DFT results

Within Boltzmann equation in the hybrid HSE06, dolomite-type SrSnB₂O₆ is found to have a proportion of lattice thermal conductivity due to interband phonon tunnelling at 300 K (Boltzmann transport, HSE06) of 2.81 %, a ratio of largest to smallest principal lattice thermal conductivity at 300 K from the phonon Boltzmann equation at the HSE06 level of 1.66, a HSE06 Boltzmann-transport lattice thermal conductivity κ_l along the poorest-conducting direction at 300 K of 5.39 W m⁻¹ K⁻¹, a mean phonon Γ/ω (HSE06, 300 K) of 1.4 % and a direction-averaged lattice thermal conductivity κ_lat at 300 K from the HSE06 phonon BTE of 7.75 W m⁻¹ K⁻¹.
Within HSE06+D3, α-As₂Se₃ (temperature: 300) is found to have a largest principal value of the lattice thermal conductivity tensor at 300 K (HSE06, phonon BTE) of 3.52 W m⁻¹ K⁻¹, an isotopically pure mean κ_L at 300 K (HSE06, BTE) of 2.25 W m⁻¹ K⁻¹, a proportion of heat-carrying phonon scattering due to 4-phonon interactions at 300 K (Peierls-Boltzmann equation, HSE06 hybrid functional) of 7.4 %, a Λ at κ_cum/κ_L = 0.5 (HSE06 phonon BTE, 300 K) of 18.8 nm, a κ_ph(300 K) along a from HSE06 Boltzmann transport calculations of 2.17 W m⁻¹ K⁻¹ and a κ_ph,b (300 K, HSE06 BTE) of 0.95 W m⁻¹ K⁻¹. As measured, As2Se3 (amorphous) has a thermal conductivity of 0.205 W/(m K).
Ba₂N₂Br [C2/c] was studied in DFT (r2SCAN), where its shear modulus μ equals 21 GPa and its Young's modulus E equals 53 GPa.
Within r2SCAN+U, at 300 K with vibrations, MgNi4O8 [R-3m] is found to have an atomic volume at 300 K with phonon contributions (r2SCAN+U) of 10.50 Å³ per atom.
Within r2SCAN+rVV10, GaYTe₂ [R3̄m] is found to have a density of 5.60 g/cm^3, a formation energy with respect to competing phases of 92 meV atom⁻¹ and an atomization energy per atom of 4.16 eV per atom.
The (120) surface of Mg2CdZnO4 [Pmn21] was studied in DFT (r2SCAN), where its γ_surf equals 1.22 J m⁻².
Within r2SCAN+rVV10, HgCu₂SiTe₃S [Cm] is found to have a κ_ph,a (300 K, r2SCAN BTE) of 1.52 W m⁻¹ K⁻¹, a lattice thermal conductivity along the b axis at 300 K (BTE, r2SCAN) of 1.40 W m⁻¹ K⁻¹, a lattice thermal conductivity along the c axis at 300 K (BTE, r2SCAN) of 1.27 W m⁻¹ K⁻¹, a MFP below which phonons contribute 50% of κ_lat at 300 K (r²SCAN, BTE) of 34.0 nm, an average lattice thermal conductivity κ_L at 300 K without isotope scattering (Boltzmann transport equation, r2SCAN) of 1.34 W m⁻¹ K⁻¹ and a r2SCAN BTE 4ph share of heat-carrying phonon scattering at T = 300 K of 22.0 %.
Within hybrid DFT (HSE06), CrNdSrO₄ [I4mm] is found to have an average volume per atom of 12.9 Å³ per atom.
Within hybrid DFT (HSE06), Al₂Sr₃N₄ [Pnna] is found to have a net magnetization of 0.00 Bohr magnetons per atom.
Within hybrid DFT (HSE06), Ca₅B₃O₉F [Cm] is found to have a calculated min. direct gap of 6.11 eV.
Cu₂LaSb₂ [Cmcm] was studied in r2SCAN+rVV10, where its net magnetization equals 0.00 Bohr magnetons per atom.
PKU-5 (Al4B6O15) was studied in Boltzmann equation in r2SCAN, where its coherence fraction κ_C/(κ_P + κ_C) at 300 K from r2SCAN BTE calculations equals 3.03 %, its ratio of maximum to minimum directional lattice thermal conductivity at 300 K from the Boltzmann transport equation with the r2SCAN functional equals 2.25, its lowest directional κ_L at 300 K (r2SCAN, phonon BTE) equals 10.62 W m⁻¹ K⁻¹, its ⟨Γ/ω⟩ (phonon BTE, r2SCAN, 300 K) equals 0.81 % and its mean phonon thermal conductivity at 300 K calculated with the r2SCAN functional equals 15.04 W m⁻¹ K⁻¹.
wurtz-kesterite SnZnLi₂Se₄ was studied in DFT (r2SCAN), where its average volume per atom equals 24.9 Å³ per atom. Experiment gives it a volume of 24.45 Å³/atom (296 K, diffraction).
antifluorite SnMg₂ [Fm3̄m] was studied in DFT (r2SCAN), where its compression modulus equals 46 GPa. In experiments on it, the bulk modulus is 41 GPa.
Within strained cells' stresses (r2SCAN), AlCdON [Pmc2₁] is found to have a longitudinal (P-wave) modulus fed into AMSET of 225 GPa.
TaMnP [Pnma] was studied in DFT (r2SCAN), where its net magnetization equals 0.00 Bohr magnetons per atom.
The (100) surface plane of Cu₇Ge₃ [C2/m] was studied in DFT (r2SCAN), where its γ_surf equals 0.94 J m⁻².
Ga₂BaAs₂ [P2₁/c] was studied in r2SCAN+rVV10, where its density equals 5.56 g/cm^3, its formation energy with respect to competing phases equals -30 meV atom⁻¹ and its atomization energy per atom equals 3.70 eV per atom. As measured, Ga2BaAs2 (phase not stated) has a density of 5.53 g/cm³ (200 K, calculated from X-ray cell).
The (213̄0) surface plane of InLuO₃ [P6₃cm] was studied in DFT (r2SCAN), where its γ_surf equals 1.14 J m⁻².
Within r2SCAN+U, CuMnVO4 [Cmcm] is found to have an average volume per atom of 11.6 Å³ per atom. Measurements on it find a volume of 11.67 Å³/atom (293 K, diffraction).
Within DD-RSH-CAM, Sc₂O₃ [R3̄c] is found to have a calculated energy gap of 7.49 eV. Experiment gives Sc2O3 (cubic, Ia-3) a band gap of 6.0 eV.
Within r2SCAN+rVV10, ZrCoGe2 [P4/nmm] is found to have an E_f of -0.53 eV per atom.
α-MoSi₂ was studied in r2SCAN+rVV10, where its energy width of the hyperbolic regime equals 0.00 eV, its CIELAB chroma equals 6, its L* colour parameter equals 74, its CIE a* equals 0.00, its CIELAB yellow-blue coordinate b* equals -6 and its minimum principal-axis plasma energy ħω_p,min equals 2.16 eV.
double perovskite OsFeCa₂O₆ was studied in DFT (r2SCAN), where its shear modulus μ equals 82 GPa and its Young's modulus E equals 214 GPa.
Sn₂CdMgP₄ [I4̄] was studied in G0W0 from r2SCAN (with r2SCAN's spin-orbit coupling added), where its calculated minimum direct band gap (G0W0+SOC) equals 1.72 eV and its smallest vertical gap minus band gap by single-shot GW including spin-orbit effects equals 0.00 eV.
Within r2SCAN+rVV10, chalcopyrite SnMgAs₂ is found to have a net magnetization of 0.00 Bohr magnetons per atom.
Within DFT (r2SCAN), Dy2ZrN3 [P-3m1] is found to have a density of 9.35 g/cm^3, a formation energy with respect to competing phases of 4 meV atom⁻¹ and a DOS at E_F of 0.18 per eV per atom.
The (112̄2) surface plane of BiAcLi [P6̄m2] was studied in DFT (PBEsol), where its γ_surf equals 0.79 J m⁻².
FeBe5 [F-43m] was studied in DFT (r2SCAN), where its density equals 3.31 g/cm^3, its formation energy with respect to competing phases equals 77 meV atom⁻¹ and its DOS at E_F equals 0.33 per eV per atom. As measured, FeBe5 (phase not stated) has a density of 3.289 g/cm³ (X-ray density).
Within DFT (PBEsol), the (101) surface plane of ZnAgSr₃ [P2₁/m] is found to have a vacuum work function of 2.47 eV.
Within PBEsol, for the best-conducting or the mean polarisation, Ca₄Sr₈Ba [I4/m] (wavelength: 633, thickness: 10) is found to have an energy of the first plasmon for the polarisation of highest conductivity or averaged over polarisations of 7.72 eV.
half-Heusler SnPdZr was studied in r2SCAN+rVV10 with independent particles and HSE06's gap, where its variation of the optical absorption onset with polarisation equals 0.00 eV, its high-frequency dielectric constant ε_∞ in the independent-particle approximation equals 17.53 and its abs. coeff. (589 nm) equals 46.67 per μm.